We ran r²SCAN on barium actinium silver oxide (BaAcAgO3) (R3m) and found that its magnetization M is 0.00 μB/atom.
When rubidium strontium mercury antimonide (Rb2SrHgSb2) (Pmc2_1) is calculated with r2SCAN+rVV10, the atomic volume is 34.7 Å^3/atom.
We ran r²SCAN on PdGeS3 (Cmmm) and found that its atomic volume is 21.8 Å^3/atom.
When AgSr2PI2 (P6_3/mmc) is calculated with r²SCAN, the atomic volume is 34.2 Å^3/atom.
When CaBi2Sb2O9 (Fmm2) is calculated with r²SCAN, the DOS effective mass of electrons m_de is 0.77 m0, the minimum directional electron effective mass is 0.33 m0, the heaviest principal electron mass is 15.85 m0, the vertical energy gap from the conduction band edge to the next band up is 1.66 eV, the density of states effective mass of holes m_dh is 5.37 m0 and the minimum eigenvalue of the hole effective-mass tensor is 1.63 m0.
We ran a calculation of effective masses (r2SCAN on HSE06's structure, without spin-orbit coupling) on hafnium tin oxide (HfSnO4) (P2/c) and found that its mean hole effective mass m_h* is 2.82 m0, its DOS effective mass of electrons m_de is 0.50 m0, its minimum directional electron effective mass is 0.40 m0, its heaviest principal electron mass is 0.90 m0, its vertical energy gap from the conduction band edge to the next band up is 1.23 eV and its density of states effective mass of holes m_dh is 4.50 m0.
When alpha-tin selenide is calculated with r2SCAN+rVV10, the volumetric mass density is 6.04 g/cc, the E_compound − E_competing phases is -92 meV/atom and the atomization energy per atom is 3.56 eV/atom. When it is measured, the density is 6.13 g/cm³ and the cohesive energy is 619 kJ/mol (heats of formation).
When monoclinic nickel diphosphide is calculated with r²SCAN, the static dielectric constant is 24.0.
When potassium copper sulfide (KCu4S3) (P4/mmm) is calculated with r²SCAN, the atomic volume is 17.3 Å^3/atom.
When LiBaLaCl6 (P3) is calculated with DD-RSH-CAM with spin-orbit coupling, the theoretical difference between the lowest direct and fundamental band gaps (E_dir − E_g) in DD-RSH-CAM is 0.00 eV.
When tin(II) bromide (SnBr2) (Pnma) is calculated with r2SCAN+rVV10, the volumetric mass density is 4.37 g/cc and the atomization energy per atom is 2.91 eV/atom. In experiments on it, the density is 4.923 g/cm³ and the cohesive energy is 193 kcal/mol (298 K).
We ran HSE06+D3 on lithium cadmium aluminum arsenide (LiCdAl3As4) (P6_3mc) and found that its magnetization M is 0.00 μB/atom.
We ran r²SCAN on lithium gold sulfide (LiAuS2) (P4_2/mmc) and found that its electronic dielectric constant is 7.72.
When MgRh4Ir4 intermetallic (I4/mmm) is calculated with r²SCAN, the E_form is -0.06 eV/atom.
We ran HSE06 on SnP2S6 (R3) and found that its theoretical direct band gap is 2.37 eV and its theoretical E_g (with SOC) is 2.16 eV. Experimentally, SnP2S6 (R3) has a band gap of 2.3 eV (layered rhombohedral R3, single crystal, UV-Vis-NIR transmission).
When potassium copper sulfide (K2Cu3S3) (P-62m) is calculated with r²SCAN, the ρ_ph(300 K) along the best-conducting direction (r2SCAN) is 19.18 micro-ohm cm, the resistivity ratio of the least conductive to the most conductive direction at the r2SCAN level is 944.37, the phonon-limited resistivity at 77 K from the Ziman formula (r2SCAN) is 4.60 micro-ohm cm, the phonon-limited temperature coefficient of resistivity α (300 K) is 0.38 % per K, the electron transport lifetime τ_tr at 300 K (Drude model, r2SCAN) is 19.8 fs and the ħω_p (r²SCAN) is 2.93 eV.
We ran r²SCAN on yttrium nickel arsenide (Y2NiAs2) (P6_3/mmc) and found that its volumetric mass density is 6.22 g/cc, its E_compound − E_competing phases is 36 meV/atom, its atomization energy per atom is 5.14 eV/atom and its DOS at the Fermi level is 0.24 per eV per atom.
When potassium zinc arsenide (KZnAs) (P6_3/mmc) is calculated with r²SCAN, the volumetric mass density is 3.79 g/cc, the E_compound − E_competing phases is -103 meV/atom and the atomization energy per atom is 2.34 eV/atom.
We ran r2SCAN, of the electrons alone, at long wavelengths on beryllium tin fluoride (BeSnF4) (C222_1) and found that its refraction index is 1.572 and its optical birefringence is 0.063.
When cobalt disulfide (CoS2) (Pa-3) is calculated with r²SCAN, the site magnetic moment (max.) is 1.05 μB, the volume magnetization μ_0M is 0.28 T, the magnitude of the spin polarisation P at the Fermi energy is 100 % and the energetic preference for ferromagnetism over the lowest-lying alternative ordering is 68 meV per magnetic atom. As measured, it has an ordered moment of 0.9 μB (pyrite, for Co, 2 K) and a saturation moment per atom of 0.3033 μB (pyrite, single crystal, magnetometry).
We ran r²SCAN on CaPt2 intermetallic (P6_3/mmc) and found that its volumetric mass density is 12.71 g/cc, its E_compound − E_competing phases is 62 meV/atom, its atomization energy per atom is 5.44 eV/atom and its DOS at the Fermi level is 0.46 per eV per atom.
We ran r²SCAN on palladium indium selenide (Pd5InSe) (P4/mmm) and found that its theoretical bandgap energy is 0.00 eV.
When vanadium beryllide (VBe12) (I4/mmm) is calculated with r²SCAN, the volumetric mass density is 2.45 g/cc, the E_compound − E_competing phases is -13 meV/atom, the atomization energy per atom is 3.98 eV/atom and the DOS at the Fermi level is 0.14 per eV per atom. Experimentally, it has a density of 2.35 g/cm³ (specific gravity).
When barium zirconium tin oxide (Ba2ZrSnO6) (Fm-3m) is calculated with an independent-particle absorption spectrum (r2SCAN, shifted to G0W0's gap), the birefringence at 230 nm is 0.000, the refractive index n (λ = 230 nm) is 2.22 and the theoretical offset of the absorption edge above E_g is 0.45 eV.
When Sr2Sb2O2Se3 (C2/m) is calculated with r²SCAN, the highest hole effective mass in any crystal direction is 1.59 m0, the vertical energy spacing from the valence band edge to the next band below is 1.88 eV, the minimum energy separation to the next conduction band for states near the CBM is 0.62 eV, the minimum splitting between the top two valence bands near the VBM is 1.71 eV, the magnitude of the exchange splitting of the conduction band edge is 0.00 eV and the abs(E_v↑ − E_v↓) is 0.00 eV.
We ran r²SCAN on BaP2O5F2 (C2) and found that its volumetric mass density is 3.03 g/cc and its atomization energy per atom is 5.28 eV/atom.
When indium niobium sulfide (InNbS2) (P-6m2) is calculated with PBEsol, the atomic volume is 19.1 Å^3/atom.
We ran r²SCAN on La5Mg intermetallic (P-3m1) and found that its magnetization M is 0.00 μB/atom.
We ran r²SCAN on MgHgPb intermetallic (F-43m) and found that its atomic volume is 28.2 Å^3/atom.
When sodium scandium phosphide (NaSc4P4) (I4/mmm) is calculated with r²SCAN, the E_form is -1.43 eV/atom.
When Mg8H15F (Cm) is calculated with HSE06, the theoretical bandgap energy is 5.63 eV.
When TiP2S7 (Fdd2) is calculated with r²SCAN, the E_form is -0.63 eV/atom.